Calculated properties

Re_Pt (10-fold site) in orthorhombic Pt₃Ge₂ in Cmcm (8.33% Re) was studied in r2SCAN, where its mean density of states in a window of roughly ±0.4 eV centred on EF equals 0.402 states/eV per atom.

Within HSE06, rock-salt PuAs is found to have a mean density of states in a window of roughly ±0.4 eV centred on EF of 1.161 states/eV per atom, a DOS spin polarization near EF of 97.87 % and a largest local magnetic moment (spin contribution) of 4.792 μB. When it is measured, the ordered moment is 0.67 μB (for Pu).

Ba3YNb2O9 in P-3m1 was studied in PBEsol, where its mean density of states in a window of roughly ±0.4 eV centred on EF equals 0.220 states/eV per atom.

Within r2SCAN+rVV10, V_Ni (q = 0) (next to 2 Ge and 10 Ni) in tetragonal Ni₈Ge in I4/mmm (27-atom cell) is found to have a mean density of states in a window of roughly ±0.4 eV centred on EF of 1.046 states/eV per atom and a largest local magnetic moment (spin contribution) of 0.626 μB.

Ag_In in rock-salt InP (6.25% Ag) was studied in r2SCAN, where its mean density of states in a window of roughly ±0.4 eV centred on EF equals 0.423 states/eV per atom.

Fe substituting for Ta in A15 Ta3Au in Pm-3n (1 in 24) was studied in r2SCAN+rVV10, where its mean density of states in a window of roughly ±0.4 eV centred on EF equals 0.981 states/eV per atom, its DOS spin polarization near EF equals -6.04 %, its total spin magnetic moment of the cell equals 2.599 μB and its largest local magnetic moment (spin contribution) equals 2.676 μB.

Ni_Pd (next to 4 Mg and 8 Pd) in tetragonal MgCoPd₆ in P4/mmm (1 in 24) was studied in r2SCAN, where its mean density of states in a window of roughly ±0.4 eV centred on EF equals 0.825 states/eV per atom, its DOS spin polarization near EF equals -32.28 %, its total spin magnetic moment of the cell equals 14.57 μB and its largest local magnetic moment (spin contribution) equals 2.233 μB.

Within r2SCAN+D3(BJ)-ATM, a neutral Sc-on-Y antisite in YScGe2 in Pmc21 (32-atom cell) is found to have a mean density of states in a window of roughly ±0.4 eV centred on EF of 0.462 states/eV per atom.

orthorhombic Co₄IrPtCu₄Al₆ in Fmm2 was studied in MGGAC, where its mean density of states in a window of roughly ±0.4 eV centred on EF equals 0.446 states/eV per atom.

NiCu7 in P2/m was studied in PBEsol, where its mean density of states in a window of roughly ±0.4 eV centred on EF equals 0.445 states/eV per atom.

hexagonal NbCr₆Sn₅Ge in P6̄m2 was studied in PBEsol, where its mean density of states in a window of roughly ±0.4 eV centred on EF equals 1.185 states/eV per atom.

Within HSE06+D3(BJ), As substituting for Te (next to 3 Hf) in Hf2TaSe4Te2 in P3m1 (1 in 8) is found to have a mean density of states in a window of roughly ±0.4 eV centred on EF of 0.264 states/eV per atom.

Within HSE06, Au_In (11-fold site) in trigonal Pt₂In₃ in P3̄m1 (1 in 18) is found to have a mean density of states in a window of roughly ±0.4 eV centred on EF of 0.209 states/eV per atom.

Within PBEsol, MoGaO4 in I41md is found to have a mean density of states in a window of roughly ±0.4 eV centred on EF of 0.398 states/eV per atom, a DOS spin polarization near EF of 41.53 % and a largest local magnetic moment (spin contribution) of 0.735 μB.

tetragonal Cu₂ZnAlSe₄ in I4̄2m was studied in HSE06, where its mean density of states in a window of roughly ±0.4 eV centred on EF equals 0.415 states/eV per atom.

Within PBEsol, B_C in monoclinic TiTa₂C₂ in C2/c (1 in 12) is found to have a mean density of states in a window of roughly ±0.4 eV centred on EF of 0.492 states/eV per atom.

V_Rh (q = 0) in tetragonal BaPdRhGe₂ in I4̄m2 (25-atom cell) was studied in PBEsol, where its mean density of states in a window of roughly ±0.4 eV centred on EF equals 0.496 states/eV per atom.

Within HSE06, Ti_Sc (next to 3 As, 3 Ga and 2 Sc) in hexagonal Sc₁₀Ga₃As₃ in P6̄2m (5% Ti) (remark: doubtful: the average over energy may be far from the value at the Fermi level itself, and can even change the other way) is found to have a mean density of states in a window of roughly ±0.4 eV centred on EF of 0.463 states/eV per atom.

Fe_Sn in NiAs-type PtSn in P6₃/mmc (1 in 16) was studied in r2SCAN, where its mean density of states in a window of roughly ±0.4 eV centred on EF equals 0.390 states/eV per atom, its DOS spin polarization near EF equals -10.59 %, its total spin magnetic moment of the cell equals 3.674 μB and its largest local magnetic moment (spin contribution) equals 3.552 μB.

Within rev-vdW-DF2, Br_S (site 1 of 7) in trigonal Nb₂Mo₂S₇Se in P3m1 (1 in 21) is found to have a mean density of states in a window of roughly ±0.4 eV centred on EF of 0.350 states/eV per atom.

Within r2SCAN, V_Sb (q = 0) (4-fold site) in tetragonal Sr₂Rh₄PdSb₃ in P4̄m2 (30-atom cell) is found to have a mean density of states in a window of roughly ±0.4 eV centred on EF of 0.637 states/eV per atom.

Within optB86b-vdW, tetragonal NiCo₃Al₂ in P4/mmm is found to have a mean density of states in a window of roughly ±0.4 eV centred on EF of 0.966 states/eV per atom, a DOS spin polarization near EF of -43.55 % and a largest local magnetic moment (spin contribution) of 0.878 μB.

Within v2-sregTM, Zr_U in β-U₂N₃ (1 in 12) is found to have a mean density of states in a window of roughly ±0.4 eV centred on EF of 0.802 states/eV per atom, a DOS spin polarization near EF of 72.67 %, a total spin magnetic moment of the cell of 16.01 μB and a largest local magnetic moment (spin contribution) of 1.538 μB.

Ga_Au in cubic CaAu₂In in Fm3̄m (1 in 16) was studied in rMS-RPBEl, where its mean density of states in a window of roughly ±0.4 eV centred on EF equals 0.364 states/eV per atom.

tetragonal Al₂TeS in P4/mmm was studied in MS2, where its mean density of states in a window of roughly ±0.4 eV centred on EF equals 0.331 states/eV per atom.

Within PBEsol, Pd_Pt (10-fold site) in Fe2P-type Pt₂Ge in P6̄2m (5.56% Pd) (remark: doubtful) is found to have a mean density of states in a window of roughly ±0.4 eV centred on EF of 0.227 states/eV per atom.

Within r2SCAN, Ba4Zn2AgAl in Pmm2 is found to have a mean density of states in a window of roughly ±0.4 eV centred on EF of 0.844 states/eV per atom.

Li_Au in tetragonal Zr₃Au in P4/mmm (1 in 8) was studied in r2SCAN, where its mean density of states in a window of roughly ±0.4 eV centred on EF equals 0.817 states/eV per atom.

Within LDA, 1T-NbS₂ in P3̄m1 is found to have a mean density of states in a window of roughly ±0.4 eV centred on EF of 0.532 states/eV per atom.

Within HSE03, Ga_Nb (4-fold site) in tetragonal Nb₃Si₂ in P4/mbm (1 in 18) is found to have a mean density of states in a window of roughly ±0.4 eV centred on EF of 0.414 states/eV per atom.

Zr substituting for Sc (site 2 of 2) in LaYSc6 in P-6m2 (16.7% Zr) was studied in r2SCAN, where its mean density of states in a window of roughly ±0.4 eV centred on EF equals 1.522 states/eV per atom.

Within WC, Br_B in hexagonal MnB₂ in P6/mmm (1 in 16) is found to have a mean density of states in a window of roughly ±0.4 eV centred on EF of 0.450 states/eV per atom, a DOS spin polarization near EF of -11.05 %, a total spin magnetic moment of the cell of 2.619 μB and a largest local magnetic moment (spin contribution) of 2.643 μB.